When NaCaPtH6 in F-43m is calculated with r²SCAN, the mass density is 4.71 g cm⁻³, the E_hull (compound itself excluded from the hull) is 67 meV atom⁻¹, the cohesive energy of the solid is 3.02 eV/atom and the D(E_F) is 0.13 per eV per atom. We ran r²SCAN on KAsO2 in Pbcm and found that its volume per atom is 18.0 A^3/atom. In the lab, KAsO2 (Pbcm) shows a volume of 18.03 Å³/atom (diffraction). When tetragonal YThP2 in P4/nmm is calculated with r²SCAN, the volume per atom is 24.2 A^3/atom. When hexagonal TaNb2C3 in P63/mmc is calculated with GGA-PBEsol, the volume per atom is 11.0 A^3/atom. When rhombohedral CaZrAl4 in R-3m is calculated with r²SCAN, the volume per atom is 19.2 A^3/atom. When rhombohedral Zn2P2Se6 in R-3 is calculated with rev-vdW-DF2, the formation energy is -0.28 eV/atom. We ran r2SCAN+rVV10 on rhombohedral Rb2Hg3Sn2F12 in R-3 and found that its calculated Kane parameter E_p for the transition across the lowest direct bandgap is 3.16 eV. We ran r2SCAN+rVV10 on orthorhombic BaAuInBi in Cmcm and found that its mass density is 8.98 g cm⁻³, its E_hull (compound itself excluded from the hull) is 41 meV atom⁻¹, its cohesive energy of the solid is 3.51 eV/atom and its D(E_F) is 0.41 per eV per atom. When hexagonal TiNbC2 in P63/mmc is calculated with r²SCAN, the volume per atom is 10.7 A^3/atom. When tetragonal CaAl2Te4 in I-4 is calculated with DD-r2SCANH with spin-orbit coupling, the E_g^dir − E_g (DD-r2SCANH) is 0.14 eV. When hexagonal CsZnP in P-6m2 is calculated with HSE, the calculated VBM–CBM gap is 1.51 eV. We ran an optimally tuned hybrid (PBE-based) on TlI in Cmcm and found that its tuned percentage of short-range HF exchange is 36.2 % and its Wannier function spread (tuning orbital) is 4.89 Å².